Simulation summary

According to PBEsol, TiP-type zirconium monophosphide has a mean density of states in a window of roughly ±0.2 eV centred on EF of 0.278 states/eV per atom.
At the LAK level, triclinic ordered In₀.₂₅Ga₀.₂₅Al₀.₅Sb (space group P1) (P1 chemical order, 54% hetero-pairs) (remark: doubtful: it includes the strain energy of another functional's geometry) shows a formation energy of -0.25 eV/atom.
According to PET-OMAD-S (machine-learned potential), cubic germanium monotelluride has a polycrystalline shear modulus in the Voigt-Reuss-Hill approximation of 31.52 GPa, an isotropic Young's modulus in the Voigt–Reuss–Hill (VRH) scheme of 78.92 GPa, an elastic modulus C11 of 152.6 GPa, an elastic modulus C12 of 3.16 GPa and an elastic modulus C44 of 16.12 GPa. In the lab, GeTe (R3m) shows a shear modulus of 23.4 GPa (ultrasonic pulse-echo time of flight) and a Young's modulus of 50.9 GPa (resonant ultrasound spectroscopy at room temperature).
At the LDA level, orthorhombic molybdenum cobalt boride (MoCo₂B₄) (space group Immm) (-3% axial strain in the [001] direction) shows a theoretical bandgap energy of 0.00 eV.
At the r²SCAN+rVV10 level, monoclinic tantalum tin telluride (TaSnTe₄) (space group P2/m) shows a mean density of states in a window of roughly ±0.2 eV centred on EF of 0.395 states/eV per atom.
According to PBEsol, Cd2STe (space group R3m) has a cell volume per atom of 29.3 Å³ per atom.
According to PBE, hexagonal NbMoCo₆ intermetallic (space group P-6m2) (-0.75% axial strain in the [0001] direction) (remark: doubtful) has a spin polarization ratio near the Fermi energy of 0.86 %.
At the PBE level, tetragonal iron (space group I4/mmm) (-3.6% equibiaxial strain in (110)) shows a lattice strain perpendicular to the (110) planes of 3.699 %.
According to WC, orthorhombic ordered Sn₀.₂₅Ge₀.₁₂₅Si₀.₆₂₅ (space group Cmm2) (remark: doubtful: it includes the strain energy of another functional's geometry) has a formation energy of 0.11 eV/atom.
At the PBEsol level, rhombohedral thallium lutetium telluride (TlLuTe₂) (space group R-3m) (lattice parameters set to TlSbTe₂ values) shows a softest optical mode frequency at q = 0 (negative if unstable) of 48.49 cm-1.
According to PET-OMat-S (machine-learned potential), trigonal NbWSe₃Te (space group P3m1) (remark: doubtful: it includes the strain energy of another functional's geometry) has a formation energy of -0.55 eV/atom.
According to PBE+D3(BJ), monoclinic Bi₂Sb₂As₃Br₃ (space group Cm) has a mean density of states in a window of roughly ±0.2 eV centred on EF of 0.264 states/eV per atom.